HSE12s gives Ba₂PdO₄ (barium palladium oxide) (Cmmm, orthorhombic) a calculated Eg of 2.00 eV.
HSE06 hybrid DFT predicts that Mg₂B (magnesium boride) (R3̄m, rhombohedral) has a calculated Eg of 0.00 eV.
DFT (PBEsol) predicts that intermetallic HfTa₃Rh₄ (Cm, monoclinic) ((001) plane strained biaxially by +1.6%) has a calculated Eg of 0.00 eV.
When unstrained Mg2Si (Fm-3m) is measured, the band gap is 0.77 eV (extrapolated to 0 K). r²SCANh gives Mg₂Si (dimagnesium silicide) (Fm3̄m, cubic) (-3.6% axial strain in the [001] direction) a calculated Eg of 0.52 eV.
As measured, unstrained Ba3V2O8 (R-3m) has an optical gap of 3.57 eV (powder, diffuse reflectance edge). HSE06 hybrid DFT gives Ba3V2O8 (R-3m) (-0.5% biaxial strain in the (0001) plane) a calculated Eg of 5.50 eV.
DFT-LDA predicts that AsSeCl (P3m1, trigonal) (under 2 GPa pressure) has a calculated Eg of 0.84 eV.
DD-RSH-CAM gives Ca₄SSe₃ (Cmmm, orthorhombic) ((001) plane strained biaxially by -3.6%) a calculated Eg of 3.32 eV.
MS0 gives Al₃BN₄ (P4̄3m, cubic) ((110) plane strained biaxially by +1%) a calculated Eg of 3.90 eV.
HSE06 hybrid DFT predicts that Ta₂IrPtCu₂Al₂ (P4̄m2, tetragonal) has a calculated Eg of 0.00 eV.
r2SCAN meta-GGA gives SnGe₂S₆ (C2/c, monoclinic) a calculated Eg of 2.17 eV.
r²SCAN-L predicts that intermetallic Nb₈Cu₂AlIn (P422, tetragonal) has a calculated Eg of 0.00 eV.
GW (G0W0@r²SCAN) gives Ag2SeO4 (Fddd) (on the lattice of Ag2SO4) a calculated Eg of 1.95 eV.
HSE06 hybrid DFT predicts that Ga₃PAs₂ (I4̄m2, tetragonal) has a calculated Eg of 1.82 eV.
r2SCAN meta-GGA gives stannite-type Cu₂CdGeTe₄ (under 0.5 GPa pressure) a calculated Eg of 0.17 eV.
HSE12 predicts that Fe₃Al₂Si (iron aluminum silicide) (P4/mmm, tetragonal) has a calculated Eg of 0.00 eV.
HSE06 hybrid DFT gives CaCuAg (Imma) a calculated Eg of 0.00 eV.